When the Ca-Y compound Ca5Y (P2/m, no. 10) is calculated with r2SCAN meta-GGA, the electrons per atom (filled shells, Y 4d) is 2.3 and the band centre from the Fermi level (filled shells, Y 4d) is -0.63 eV.
When the sodium strontium neptunium chloride Na2SrNpCl8 (P2/m, no. 10) is calculated with HSE06 hybrid DFT, the calculated band gap is 3.0 eV.
We ran r2SCAN+U on the titanium vanadium oxide TiV3O9 (Cc, no. 9) and found that its magnetisation is 0.058 T.
We ran r2SCAN meta-GGA on the Hf-Ni-Cu-Al compound HfNiCuAl (F-43m, no. 216) and found that its volume is 14 Å³/atom.
We ran r2SCAN meta-GGA on the Pd-Ag-Au compound Pd2Ag6Au (P4_2/mnm, no. 136) and found that its volume is 17 Å³/atom.
We ran r2SCAN+U+rVV10 shifted to the HSE06 gap on the thallium manganese bromide Tl2Mn3Br8 (C2/m, no. 12) and found that its refractive index at 589 nm (along b) is 2.00, its refractive index at 589 nm (along c) is 2.01 and its refractive index at 589 nm (perpendicular to the bc plane) is 2.08.
When BiSiTe3 (P-31m, no. 162) is calculated with GW (G₀W₀@r2SCAN), the calculated least direct gap is 1.44 eV, the quasiparticle weight at valence top is 0.77, the quasiparticle weight at conduction bottom is 0.78, the calculated band gap with spin-orbit coupling is 0.62 eV and the calculated least direct gap with spin-orbit coupling is 0.62 eV. In experiments on BiSiTe3 (R-3), the band gap is 0.25 eV (infrared absorption edge).
We ran r2SCAN meta-GGA on the Nb-Fe-Zn compound Nb2Fe3Zn (P6_3/mmc, no. 194) and found that its width of hyperbolic range is 0.00 eV and its mean interband ε2 from 800 to 2500 nm is 56.